DFT (r2SCAN) predicts that the (001) surface of MoAlB MAB phase in Cmcm (7.7 Å film) (remark: doubtful: the k-mesh, or the interpolation on it, may be too coarse) has a work function of 4.4 eV.
DFT (PBE) predicts that the (0001) face of hcp zinc metal in P63/mmc (10.2 Å film) has a work function of 4.2 eV. Experimentally, it has a work function of 4.4 eV (single crystal, (0001) face, photoemission).
DFT (PBEsol) gives the (010) face of tantalum tungsten silicide (TaWSi4) in Cmmm (4.0 Å film) a work function of 4.5 eV.
DFT-LDA gives a sheet of 4Hb-TaSe2 in P63/mmc (1 layer) a work function of 5.0 eV.